formula & symmetry & experiment & method & remark & result \\
\hline
Al$_{2}$CS & No. 160 & - & PET-OMat-S (machine-learned potential) & - & single-crystal elastic constant C44 45.45 GPa \\
CdLi$_{4}$P$_{2}$ & No. 166 & - & PET-MAD-S 1.6 (machine-learned potential) & - & single-crystal elastic constant C44 11.96 GPa; ν$_{H}$ 0.214 \\
Ti4AlCN2 & P3m1 & - & PET-OMat-S (machine-learned potential) & - & single-crystal elastic constant C44 136.4 GPa; ν$_{H}$ 0.213 \\
AlInN$_{2}$ & No. 166 & - & PBE & - & single-crystal elastic constant C44 110.7 GPa \\
CsLaS2 & R-3m & - & PBEsol & - & single-crystal elastic constant C44 20.98 GPa; ν$_{H}$ 0.272; longitudinal acoustic velocity (polycrystalline average) 3.956 km/s; transverse acoustic velocity v$_{T}$ in polycrystalline form 2.215 km/s; θ$_{D}$ from the mean sound velocity 232.4 K \\
Al$_{3}$NiCoRu & No. 156 & - & MACE-MPA-0 (machine-learned potential) & - & single-crystal elastic constant C44 74.27 GPa; ν$_{H}$ 0.297 \\
Ti$_{2}$Zr$_{2}$C$_{3}$N & No. 160 & - & PET-OMat-S (machine-learned potential) & - & single-crystal elastic constant C44 166.1 GPa; ν$_{H}$ 0.212 \\
AlGa$_{3}$Sc$_{2}$N$_{6}$ & No. 156 & - & PET-MAD-S 1.6 (machine-learned potential) & - & single-crystal elastic constant C44 116.4 GPa; ν$_{H}$ 0.256 \\
3R-molybdenum diselenide & No. 160 & - & PET-MAD-S 1.6+D3(BJ) (machine-learned potential) & - & single-crystal elastic constant C44 16.01 GPa \\
HgCdSSe & No. 156 & - & MACE-MPA-0 (machine-learned potential) & - & single-crystal elastic constant C44 11.23 GPa; ν$_{H}$ 0.364; longitudinal acoustic velocity (polycrystalline average) 3.128 km/s; transverse acoustic velocity v$_{T}$ in polycrystalline form 1.445 km/s; θ$_{D}$ from the mean sound velocity 158.4 K \\
Hg$_{3}$MgS$_{3}$O & No. 156 & - & PBEsol & doubtful & single-crystal elastic constant C44 10.06 GPa; ν$_{H}$ 0.420; longitudinal acoustic velocity (polycrystalline average) 3.382 km/s; transverse acoustic velocity v$_{T}$ in polycrystalline form 1.258 km/s; θ$_{D}$ from the mean sound velocity 151.0 K \\
Ga6AlP2As5 & R3m & - & PET-OMAD-S (machine-learned potential) & - & single-crystal elastic constant C44 33.09 GPa; ν$_{H}$ 0.263; Vickers hardness H$_{V}$ from an empirical formula 5.776 GPa \\
ZnZrHf & No. 107 & - & MACE-MPA-0 (machine-learned potential) & - & single-crystal elastic constant C44 85.39 GPa; ν$_{H}$ 0.337; longitudinal acoustic velocity (polycrystalline average) 4.241 km/s; transverse acoustic velocity v$_{T}$ in polycrystalline form 2.102 km/s; θ$_{D}$ from the mean sound velocity 258.8 K \\
CoTi & Pm-3m & C44 68 GPa (rectangular parallelepiped resonance), Debye temperature 400 K (from elastic constants, quoted from Siethoff) & PBEsol & - & single-crystal elastic constant C44 65.63 GPa; highest spin magnetic moment among all atomic sites 0.641 Bohr magnetons; ν$_{H}$ 0.366; longitudinal acoustic velocity (polycrystalline average) 5.958 km/s; transverse acoustic velocity v$_{T}$ in polycrystalline form 2.736 km/s; θ$_{D}$ from the mean sound velocity 394.1 K \\
CuAuSb$_{2}$ & No. 164 & - & PET-OMat-S (machine-learned potential) & - & single-crystal elastic constant C44 18.81 GPa; ν$_{H}$ 0.390; longitudinal acoustic velocity (polycrystalline average) 3.278 km/s; transverse acoustic velocity v$_{T}$ in polycrystalline form 1.393 km/s; θ$_{D}$ from the mean sound velocity 167.2 K \\
AlInO$_{3}$ & No. 155 & - & MACE-MPA-0 (machine-learned potential) & - & single-crystal elastic constant C44 79.94 GPa; ν$_{H}$ 0.299; longitudinal acoustic velocity (polycrystalline average) 7.199 km/s; transverse acoustic velocity v$_{T}$ in polycrystalline form 3.855 km/s; θ$_{D}$ from the mean sound velocity 579.1 K \\
Hf$_{2}$GeSiO$_{8}$ & No. 82 & - & SevenNet-l3i5 (machine-learned potential) & - & single-crystal elastic constant C44 72.48 GPa; ν$_{H}$ 0.324; longitudinal acoustic velocity (polycrystalline average) 6.602 km/s; transverse acoustic velocity v$_{T}$ in polycrystalline form 3.370 km/s; θ$_{D}$ from the mean sound velocity 518.1 K \\
MnFeNi2 & I-4m2 & - & PET-OMat-S (machine-learned potential) & - & single-crystal elastic constant C44 133.4 GPa; ν$_{H}$ -0.055; longitudinal acoustic velocity (polycrystalline average) 4.507 km/s; transverse acoustic velocity v$_{T}$ in polycrystalline form 3.269 km/s; θ$_{D}$ from the mean sound velocity 471.8 K \\
rhombohedral Zn$_{2}$HfSnO$_{6}$ & R3 & - & SevenNet-0 (machine-learned potential) & - & single-crystal elastic constant C44 66.96 GPa; ν$_{H}$ 0.325; longitudinal acoustic velocity (polycrystalline average) 5.986 km/s; transverse acoustic velocity v$_{T}$ in polycrystalline form 3.051 km/s; θ$_{D}$ from the mean sound velocity 447.1 K \\
Zn2SeTe & P3m1 & - & WC & - & single-crystal elastic constant C44 19.03 GPa \\
MnEuO$_{2}$ & No. 166 & - & PET-OMat-S (machine-learned potential) & not the ground state & single-crystal elastic constant C44 46.48 GPa; ν$_{H}$ 0.330; longitudinal acoustic velocity (polycrystalline average) 4.834 km/s; transverse acoustic velocity v$_{T}$ in polycrystalline form 2.436 km/s; θ$_{D}$ from the mean sound velocity 338.0 K \\
Pb3STe2 & I4/mmm & - & MACE-MPA-0 (machine-learned potential) & - & single-crystal elastic constant C44 12.23 GPa; ν$_{H}$ 0.281; longitudinal acoustic velocity (polycrystalline average) 2.904 km/s; transverse acoustic velocity v$_{T}$ in polycrystalline form 1.603 km/s; θ$_{D}$ from the mean sound velocity 166.2 K \\
Ga3NPAs & P3m1 & - & SevenNet-l3i5 (machine-learned potential) & - & single-crystal elastic constant C44 29.35 GPa \\
WGeSi & No. 107 & - & PET-OMat-S (machine-learned potential) & - & single-crystal elastic constant C44 142.4 GPa \\